At the r2SCAN level, hexagonal Al5 Ca1 (space group P6/mmm, #191) shows a ρ of 2.46 g/cm^3, a decomposition energy (negative if stable) of 41 meV per atom, a crystal binding energy relative to isolated atoms of 3.48 eV/atom and an electronic DOS g(E_F) of 0.36 per eV per atom.
At the r2SCAN level, orthorhombic Ni4 Pt1 Y1 (221) (space group Cmmm, #65) shows an E_vac − E_F of 4.0 eV.
At the HSE06 level, Ag3SbSe3 (space group R3c) shows a calculated E_g (direct) of 1.73 eV.
According to r2SCAN+rVV10, tetragonal cobalt distannide (CoSn₂) (space group I4/mcm, #140) has a mean atomic volume of 18 Å³/atom. Experiment gives it a volume of 18.42 Å³/atom (diffraction).
According to HSEsol, tetragonal Cd15 Hg8 Mg8 Se32 Zn1 (space group P-4, #81) has a mean atomic volume of 27 Å³/atom.
At the HSE06 level, tetragonal Cd1 Mg1 P4 Si2 (space group I-4, #82) shows a ΔH_f of -0.4 eV/atom.
According to r2SCANh, tetragonal C1 O40 Sr24 Ti7 (space group I-4m2, #119) has a calculated band gap of 4.4 eV.
At the r2SCAN level, monoclinic N5 Ti6 (010) (space group C2/m, #12) shows a surface energy per unit area of 1.6 J/m^2.
At the HSE06 level, Ag2BeSnS4 (space group I-42m) shows a calculated E_g (direct) of 1.46 eV and a calculated electronic band gap E_g with SOC included of 1.45 eV.
According to HSEsol, MgHg7Zn24Se32 (space group Cm) has a calculated band gap of 1.7 eV.
At the RPBE level, quadruple perovskite CaMn₃V₄O₁₂ (110) shows a RPBE adsorption energy of H of 0.24 eV, a RPBE adsorption energy of Cl of -1.06 eV and a RPBE adsorption energy of H relative to that of Cl of 1.30 eV.
At the r2SCAN+rVV10 level, the (110) surface of Na2Ga2S3 (space group C2/m) shows a surface energy per unit area of 0.7 J/m^2.